DFT results

hexagonal Ta2Ba3O3S4 (P6_3, No. 173) by SevenNet-0 (machine-learned potential) → formation energy per atom -2.18 eV per atom
hexagonal SnCoAl2 (P6_3/mmc, No. 194) by PBEsol → formation energy per atom -0.12 eV per atom
tetragonal ZnAs2 (I4_122, No. 98) by HSE06 (remark: doubtful: it includes the strain energy of another functional's geometry) → formation energy per atom -0.17 eV per atom; vs measured: ZnAs2 (P21/c): formation enthalpy -73.61 kJ/mol (emf of a molten-salt cell)
PdTa2O6 (Cmmm) by WC (remark: doubtful: it includes the strain energy of another functional's geometry) → formation energy per atom -2.27 eV per atom
tetragonal CuZr2Ti (P4mm, No. 99) by RPA@r2SCAN → formation energy per atom -0.05 eV per atom
Ta3Nb4C2N5 (R3m) by LDA (remark: doubtful: it includes the strain energy of another functional's geometry) → formation energy per atom -1.34 eV per atom
tetragonal CClN (I4mm, No. 107) by RPA@r2SCAN → formation energy per atom 0.37 eV per atom
hexagonal Ga2CuHf6 (P-62m, No. 189) by r²SCAN → formation energy per atom -0.33 eV per atom
Mn2Zr2CSn2 (I4/mmm) by LDA (remark: doubtful) → formation energy per atom -0.40 eV per atom
monoclinic NiPd2Si4 (C2/m, No. 12) by rev-vdW-DF2 (remark: doubtful: it includes the strain energy of another functional's geometry) → formation energy per atom -0.31 eV per atom
monoclinic SnPbHgMgTe4 (P2/m, No. 10) by AM05 (remark: doubtful: it includes the strain energy of another functional's geometry) → formation energy per atom -0.38 eV per atom
orthorhombic Pd3Ta (Pmmn, No. 59) by HSE06 → formation energy per atom -0.61 eV per atom; vs measured: Pd3Ta (I4/mmm): formation enthalpy -144.4 kJ/mol (direct synthesis calorimetry at 1473 K)